Formula & Space group & Case & experimental value & Functional & Remark & Result \\
\hline
Sc2InB2N5 & R-3m & - & - & LAK & - & harmonic mean of the directional hole effective masses 0.689 m_0 \\
Ag2ZnSnS4 & I-4 & - & - & SevenNet-0 (machine-learned potential) & - & volume 24 Å³ per atom \\
cubic LaH$_{2}$ & - & - & - & GGA-PBEsol & - & frequency of the lowest Γ-point optical mode (negative values denote imaginary frequencies) 838.0 cm^-1 \\
TaAsBr & - & free-standing 2D crystal & - & r²SCAN & without LO-TO splitting & highest-frequency Γ mode without LO–TO splitting 242 cm^-1 \\
AlGaP$_{2}$ & R3m & on the lattice of GaAlAs2 & - & PET-OMat-S (machine-learned potential) & - & second-order elastic constant C$_{44}$ 39.48 GPa; Poisson's ratio ν$_{H}$ in the Hill approximation 0.121; v$_{L}$ (polycrystal) 5.990 km/s; polycrystalline transverse sound velocity 3.932 km/s; Θ$_{D}$ (elastic) 446.5 K \\
CuSnO2 & P4/nmm & - & - & rVV10 & - & electronic DOS in a window of about ±0.2 eV centered on the Fermi energy 0.375 states/eV per atom \\
Hg4SnGeSe8 & C2 & +3.6% uniaxial strain along [010], other dimensions held & - & HSE06@PBE & - & calculated lowest direct band-gap energy E$_{dir}$ 0.993 eV \\
NaLiB2F8 & Amm2 & +1% biaxial strain in the (010) plane, other dimensions held & - & GGA-PBEsol & - & average nearest-neighbor distance ⟨d$_{NN}$⟩ 1.536 Å; shortest B nearest-neighbour distance 1.401 Å; distance from B to its farthest first-shell neighbor 1.418 Å \\
rutile HfO$_{2}$ & P4$_{2}$/mnm & - & HfO2 (P21/c): volume 11.53 Å³/atom (diffraction) & GGA-PBEsol & - & volume 12 Å³ per atom \\
Mn$_{2}$ZnSe$_{4}$ & Fd$\bar{3}$m & - & - & PET-OMat-S (machine-learned potential) & - & volume 22 Å³ per atom \\
Bi$_{2}$O$_{5}$ & Cmmm & - & - & MACE-MPA-0 (machine-learned potential) & - & volume 18 Å³ per atom \\
WMoRu6 & P-6m2 & +2% uniaxial strain along [0001], other dimensions held & - & GGA-PBE & - & average nearest-neighbor distance ⟨d$_{NN}$⟩ 2.732 Å; shortest Mo nearest-neighbour distance 2.732 Å; distance from Mo to its farthest first-shell neighbor 2.749 Å \\